According to DFT-r2SCAN, ordered Hf$_{0.5}$Zr$_{0.5}$O$_{2}$ (space group P$\bar{4}$m2, No. 115) (under biaxial strain of -1.2% in the (001) plane) has an effective mass of electrons of 0.93 mₑ.
At the rev-vdW-DF2 level, Li$_{2}$RhGa (space group F$\bar{4}$3m, No. 216) (under biaxial strain of -2.4% in the (001) plane) shows a cell volume per atom of 13 Å3/atom. As measured, unstrained Li2RhGa (F-43m) has a volume of 13.72 Å³/atom (diffraction).
At the DFT-r2SCAN level, MgAg$_{4}$As$_{2}$ (space group R$\bar{3}$m, No. 166) shows a cell length a of 4.580 Å, a c-axis lattice parameter of 21.32 Å, a density of 7.789 g/cm^3 and a mean nearest-neighbour (NN) spacing of 2.747 Å.
According to r2SCAN+rVV10, W2MoVTe8 (space group P3m1) has a net magnetic moment μ of 0.1 Bohr magnetons per atom.
At the vdW-DF3-opt1 level, Hf$_{4}$Ru$_{5}$Li (space group P4/mmm, No. 123) shows a computed VBM–CBM gap of 0.0 eV.
At the GW (G0W0 from r2SCAN) level, 4H-ZnS (space group P6$_{3}$mc, No. 186) shows a computed smallest direct gap of 3.569 eV and an optical transition energy (median) of 7.712 eV. In experiments on it, the band gap is 3.85 eV (4H).
At the DFT-r2SCAN level, TiAlMo$_{5}$ (space group Fmm2, No. 42) shows a computed VBM–CBM gap of 0.0 eV.
According to DFT-r2SCAN, ordered Cd$_{0.6}$Zn$_{0.4}$Se$_{0.8}$Te$_{0.2}$ (space group Imm2, No. 44) has a formation enthalpy of -0.7 eV/atom.
At the DFT (LDA) level, 1T-PtSe$_{2}$ (space group P$\bar{3}$m1, No. 164) (remark: without LO-TO splitting) shows a maximum zone-center phonon frequency (no LO-TO splitting) of 221 cm⁻¹.
According to DFT-HSE06, a 2D sheet of CoCrS$_{2}$Br$_{2}$ (uniaxial Δa/a$_{0}$ = +1%, with a the shortest lattice vector) has a maximum atom-resolved spin moment of 2.806 μ_B.
At the DFT-r2SCAN level, SrTiB$_{4}$ (space group P6/mmm, No. 191) shows a N(E) within ~0.2 eV of E$_{F}$ of 0.324 states/eV per atom.
At the DFT-PBEsol level, ZnAuSb (space group P6$_{3}$mc, No. 186) shows a N(E) within ~0.2 eV of E$_{F}$ of 0.382 states/eV per atom.
At the SevenNet-l3i5 (machine-learned potential) level, SrAuIn (space group Pnma, No. 62) shows a bulk modulus of 44 GPa.
At the DFT-PBEsol level, Ti$_{2}$N$_{2}$Te (space group P$\bar{3}$m1, No. 164) shows a bulk modulus of 133 GPa.
At the TASK level, LiLuNiSi (space group F-43m) (on the lattice of LiScNiSi) shows a computed VBM–CBM gap of 1.0 eV.
According to vdW-DF-C09, AsS$_{2}$ (space group C2/m, No. 12) has a directionally averaged hole effective mass (harmonic mean) of 0.378 mₑ.
At the DFT-r2SCAN level, Mg5S2SeTe2 (space group Cm) shows a directionally averaged hole effective mass (harmonic mean) of 0.617 mₑ.
According to DFT-PBEsol, NiPt (space group Pmma, No. 51) (P = 9 GPa) has a cell volume per atom of 12 Å3/atom.
According to AM05, Cu$_{2}$Cr$_{3}$SbSe$_{8}$ (space group R$\bar{3}$m, No. 166) (magnetic configuration: parallel) has a net magnetic moment μ of 0.6 Bohr magnetons per atom.
At the DFT-HSE06 level, NbCrTi$_{4}$Si$_{2}$C$_{8}$ (space group Pm, No. 6) shows a net magnetic moment μ of 0.2 Bohr magnetons per atom.
At the TASK level, columbite-type SnO$_{2}$ shows an optical transition energy (median) of 11.33 eV.
According to TASK, K$_{5}$AuAs$_{2}$ (space group R$\bar{3}$m, No. 166) (remark: doubtful) has an effective mass of electrons of 0.33 mₑ.
According to SevenNet-l3i5 (machine-learned potential), Ta$_{3}$VO$_{8}$ (space group I$\bar{4}$2m, No. 121) (remark: without LO-TO splitting) has a maximum zone-center phonon frequency (no LO-TO splitting) of 679 cm⁻¹.
According to rVV10, C$_{10}$H$_{8}$N$_{6}$ (space group P2$_{1}$, No. 4) (remark: doubtful) has a directionally averaged hole effective mass (harmonic mean) of 8.003 mₑ.
At the LAK level, PbN3Br (space group P21/m) shows an optical transition energy (median) of 5.647 eV.
At the DFT-r2SCAN level, MgMn$_{4}$SeTe$_{4}$ (space group R3m, No. 160) shows a directionally averaged hole effective mass (harmonic mean) of 0.316 mₑ and a maximum atom-resolved spin moment of 4.503 μ_B.
At the r2SCAN+D3(BJ) level, C$_{7}$H$_{3}$F$_{2}$Bi (space group P2$_{1}$/m, No. 11) (remark: doubtful) shows a cell length a of 3.499 Å and a c-axis lattice parameter of 13.19 Å.
At the BEEF-vdW level, RuGe (space group P6/mmm, No. 191) (at the lattice parameters of FeGe) shows a N(E) within ~0.2 eV of E$_{F}$ of 1.129 states/eV per atom, a spin polarization near the Fermi level of -12.09 % and a maximum atom-resolved spin moment of 0.351 μ_B.
According to DFT-PBEsol, ordered In$_{0.75}$Al$_{0.25}$B$_{2}$ (space group P6/mmm, No. 191) has a lowest ω$_{opt}$(Γ) (< 0 if imaginary) of -56.20 cm⁻¹.
According to WC, Ru$_{2}$AgSn$_{4}$ (space group R$\bar{3}$m, No. 166) has a N(E) within ~0.2 eV of E$_{F}$ of 0.596 states/eV per atom.
According to PET-OMat-S (machine-learned potential), Rb$_{2}$KAg$_{3}$Sb$_{2}$ (space group R$\bar{3}$m, No. 166) ((10$\bar{1}$0)-plane biaxial strain: +2%, cell clamped out of plane) has a strain energy of 3.321 meV atom⁻¹ and an average in-plane stress (tensile positive) of 0.725 GPa.
According to DFT-r2SCAN, SrAg$_{2}$SiS$_{3}$Se (space group P1, No. 1) has an effective mass of electrons of 0.27 mₑ.